Formula; Space group; System; Functional; Remark; Ionization energy [eV]; experiment
monoclinic SrBiO₃; -; (101̄) surface, top layer O, then O and O, from the bulk band edges; DFT (r2SCAN); -; 4.48; -
CaFeF₅; P2₁/c; (104̄) surface, top layer 2 F, then CaFeF, from the bulk band edges; hybrid DFT (HSE06); -; 9.22; -
ZnScInS₄; Imma; (001) surface, top layer half a plane of Zn, then In₂S₄, from the bulk band edges; DFT (r2SCAN); -; 6.58; -
SnS; P212121; (100) surface, ending in Sn over Sn and S, from the bulk band edges; hybrid DFT (HSE06); -; 5.39; SnS (Pnma): ionisation energy 4.71 eV (single crystal, (100) face, XPS valence band edge and secondary electron cutoff)
C₄H₁₄F₂N₂O₁₀P₂U₂; P1̄; (102̄) surface, top layer OF, then 2 H, from the bulk band edges; r2SCAN+rVV10; -; 7.22; -
ScGaO₃; C2/c; (110) surface, top layer O, then Sc, from the bulk band edges; hybrid DFT (HSE06); -; 7.79; -
In₂Nb₃F₉; C2/m; (001) surface, top layer 2 In, then 5 F, from the bulk band edges; hybrid DFT (HSE06); -; 4.41; -
Ge₃TeSe₂; P3m1; (112̄0) surface, top layer Ge₃TeSe₂, then Ge₃TeSe₂, from the bulk band edges; r2SCAN+rVV10; -; 4.70; -
M-type LuTaO4; C2/c; (010) surface, ending in 2 O over Lu, from the bulk band edges; DFT (r2SCAN); -; 8.01; -
LiGaAs2O7; C2; (001) surface, ending in half a plane of LiGa over O, from the bulk band edges; DFT (r2SCAN); -; 8.82; -
BaSi(PO4)2; C2/m; (001) surface, ending in half a plane of Ba over O, from the bulk band edges; DFT (r2SCAN); -; 3.90; -
iridium(III) sulfide (Ir₂S₃); Pbcn; (100) surface, top layer S, then Ir, from the bulk band edges; DFT (r2SCAN); -; 5.30; -
zinc thioaluminate (ZnAl₂S₄); I4̄; (001) surface, top layer half a plane of Al, then 2 S, from the bulk band edges; hybrid DFT (HSE06); -; 8.68; -
SrRuTaO₆; P312; (101̄1) surface, top layer 2 O, then Ta, from the bulk band edges; hybrid DFT (HSE06); -; 7.62; -
NaCaMn₂(HPO₄)₂(PO₄); C2/c; (110) surface, top layer O, then O and MnH₂O, from the bulk band edges; r2SCAN+U; -; 6.36; -
InPSe₂S₂; C2; (101̄) surface, top layer half a plane of Se, then S, from the bulk band edges; hybrid DFT (HSE06); -; 6.70; -
Hf₂(CN₂)N₂; P3̄m1; (011̄1) surface, top layer N, then N and Hf₂C, from the bulk band edges; hybrid DFT (HSE06); -; 6.23; -
rubidium tungstate (Rb₂WO₄); C2/m; (001) surface, top layer 2 O, then W, from the bulk band edges; hybrid DFT (HSE06); -; 7.96; -
ZnBe₂Se₃; Cc; (331̄) surface, top layer Se, then ZnBe₂Se₂, from the bulk band edges; hybrid DFT (HSE06); -; 6.40; -
mawbyite (PbFe₂(AsO₄)₂(OH)₂); -; (201) surface, top layer O, then 2 O, from the bulk band edges; hybrid DFT (HSE06); -; 8.13; -
suredaite (PbSnS₃); -; (101) surface, top layer Pb, then half a plane of S, S, PbS and Sn, from the bulk band edges; hybrid DFT (HSE06); -; 4.76; -
SnV₄O₁₂; C2; (100) surface, top layer 2 O (out of 3 O), then O, O, V, V, O (out of 3 O) and O, from the bulk band edges; DFT (r2SCAN); -; 9.64; -
ErAsTe; Pnma; (102) surface, ending in As over Te, Te, As and Er, from the bulk band edges; hybrid DFT (HSE06); 4f levels left out; 5.24; -
Tm₂OS₂; P2₁/c; (102̄) surface, top layer S, then Tm, from the bulk band edges; hybrid DFT (HSE06); 4f levels left out; 6.24; -
dehydrated dioptase (copper metasilicate); -; (101̄1) surface, top layer Cu, then 2 O, from the bulk band edges; hybrid DFT (HSE06); -; 7.62; -
K₂Co(CO₃)₂·4H₂O; P2₁/c; (100) surface, top layer H, then O, from the bulk band edges; r2SCAN+U+rVV10; -; 5.27; -
BaBi₂O₄; C2/m; (100) surface, top layer Bi, then O, from the bulk band edges; r2SCAN+rVV10; -; 4.87; -
Lu2Ge2O7; P41212; (100) surface, ending in O over O, O and LuGeO, from the bulk band edges; DFT (r2SCAN); -; 8.72; -
Cu₂MgSiSeS₃; Cm; (111) surface, top layer Cu, then S, from the bulk band edges; hybrid DFT (HSE06); -; 6.01; -
trigonal tellurium; -; (101̄1) surface, top layer Te, then Te and Te, from the bulk band edges; r2SCAN+rVV10; -; 5.02; Te (P3121): ionisation energy 4.9 eV (photoemission threshold)
AgSbO(SeO3)2; Cmcm; (110) surface, ending in O over half a plane of Ag, Se and 3 O, from the bulk band edges; r2SCAN+rVV10; -; 6.21; -
BaSr₂MgSi₂O₈; P3̄m1; (101̄0) surface, top layer half a plane of BaMg, then 2 O and SrSiO₂, from the bulk band edges; DFT (r2SCAN); -; 4.32; -